Calculated properties

Q: What does DFT (PBE) give for CrO2Cl2 in Fdd2?
A: The atomic volume is 31 Å3/atom.

Q: What does r2SCAN meta-GGA give for NiPPa in P6₃/mmc, No. 194 (wavelength: 633, thickness: 10)?
A: The plasma energy (minimum over polarisation directions) is 0.98 eV, the reflectivity R(λ = 633 nm) is 49 %, the Q_LSP (−ε′/ε″) at 633 nm is 0.00, the CIE L* is 77, the color coordinate a* is -3 and the b* color value (+ yellow, − blue) is 5.

In the lab, Li2Te (Fm-3m) shows a volume of 22.93 Å³/atom (diffraction).
Q: What does r2SCAN meta-GGA give for Li₂Te in Pnma, No. 62?
A: The atomic volume is 22 Å3/atom.

Q: What does r2SCAN meta-GGA give for HgLiO in I4/mmm, No. 139?
A: The atomic volume is 17 Å3/atom.

Task: estimate the DFT (PBE) result for KNaTe₂Zn in C2/m, No. 12.
Answer: density 3.80 g/cm3, energy above the convex hull of competing phases 15 meV/atom and E_coh 2.38 eV/atom

Q: What does r2SCAN meta-GGA give for CeN₂Sr in Pmmn, No. 59?
A: The calculated bandgap energy is 1.3 eV.

Q: What does r2SCAN meta-GGA give for PuCuSn in Pnma?
A: The elastic shear modulus is 44 GPa and the Young's modulus is 110 GPa.

Q: What does DFT (PBE) give for Ag₃LiMn₂O₆ in C2/m, No. 12?
A: The formation energy from the elements is -1.2 eV/atom.

Q: What does r2SCAN meta-GGA give for IrK₂O₂ in I4/mmm, No. 139?
A: The net magnetic moment μ is 0.6 Bohr magnetons per atom.

Task: estimate the DFT (PBE) result for HfTaVO6 in P42nm.
Answer: net magnetic moment μ 0.2 Bohr magnetons per atom

Task: estimate the r2SCAN meta-GGA result for B₆Ni₁₂Sr in R3̄m, No. 166.
Answer: formation energy from the elements -0.4 eV/atom

Q: What does HSE06 hybrid DFT give for rock-salt RbH in Fm-3m?
A: The net magnetic moment μ is 0.0 Bohr magnetons per atom.

Task: estimate the DFT (PBE) result for double perovskite CoGd₂MnO₆.
Answer: highest magnetic moment on any atom 6.79 μ_B, magnetization 0.00 T and energetic preference for ferromagnetism over the lowest-lying alternative ordering -24 meV per magnetic atom

Task: estimate the r²SCAN+rVV10 result for CsNaSe₃V in Cmcm, No. 63.
Answer: binding energy averaged over the Na atoms 2.18 eV

Measurements on Bi2Br9Cs3 (P-3m1) find a volume of 38.79 Å³/atom (diffraction).
Task: estimate the r²SCAN+rVV10 result for trigonal Bi₂Br₉Cs₃.
Answer: atomic volume 38 Å3/atom

Task: estimate the r²SCAN+rVV10 result for C₂EuN₂O₂ in Fdd2, No. 43.
Answer: density 4.05 g/cm3, energy above the convex hull of competing phases 131 meV/atom and E_coh 5.98 eV/atom

Q: What does HSE06+D3 give for BeFI in C222₁, No. 20?
A: The formation energy from the elements is -1.9 eV/atom.

Q: What does r2SCAN meta-GGA give for N₂Ti₂U in P3̄m1, No. 164?
A: The calculated bandgap energy is 0.0 eV.

Task: estimate the r²SCAN+U result for AgF₆Ni in P1̄, No. 2.
Answer: calculated direct band gap 0.51 eV

Task: estimate the r2SCAN meta-GGA result for Co₂H₁₂Mg₃Mn₂ in Pm, No. 6.
Answer: density 3.43 g/cm3, energy above the convex hull of competing phases 162 meV/atom, E_coh 2.65 eV/atom and D(E_F) 0.16 per eV per atom

In experiments on F6KSb (cubic, Ia-3), the density is 3.457 g/cm³.
Q: What does r²SCAN0 give for F₆KSb in R3̄m, No. 166?
A: The calculated direct band gap is 9.13 eV, the density is 3.75 g/cm3 and the energy above the convex hull of competing phases is 6 meV/atom.

Task: estimate the r2SCAN meta-GGA result for Ca3O(CN2)2 in P-3m1.
Answer: density 2.54 g/cm3, energy above the convex hull of competing phases 20 meV/atom and E_coh 5.79 eV/atom

Task: estimate the r2SCAN meta-GGA result for GeNi₂PRa in P4/nmm, No. 129.
Answer: bulk modulus B_0 69 GPa

Task: estimate the DFT (PBEsol) result for CGe₃Ta₅ in P6₃/mcm, No. 193.
Answer: net magnetic moment μ 0.0 Bohr magnetons per atom